DFT results

In experiments on Na2Se (Fm-3m), the volume is 26.31 Å³/atom (diffraction). PET-MAD-S 1.6+D3(BJ) (machine-learned potential) gives antifluorite Na2Se (Fm-3m) a volume of 25 Å³/atom.
HSE12 predicts that cubic Cu3Ta (Pm-3m, No. 221) has a volume of 14 Å³/atom.
r2SCAN predicts that orthorhombic AlAuTi (Immm, No. 71) has a volume of 16 Å³/atom.
In experiments on CdCu2GeS4 (Pmn21), the volume is 19.85 Å³/atom (diffraction). r2SCAN predicts that stannite CdCu2GeS4 has a volume of 20 Å³/atom.
HSE06 gives monoclinic ZnSrSO5 (C2/c, No. 15) a volume of 11 Å³/atom.
PBEsol predicts that tetragonal ZnAu2Al3 (P4/mmm, No. 123) has a volume of 16 Å³/atom.
PBEsol gives hexagonal Sn2Al3AgCa3 (P-62m, No. 189) a volume of 23 Å³/atom.
r²SCANh gives rhombohedral Bi3Al3KCs2H3 (R3, No. 146) a volume of 29 Å³/atom.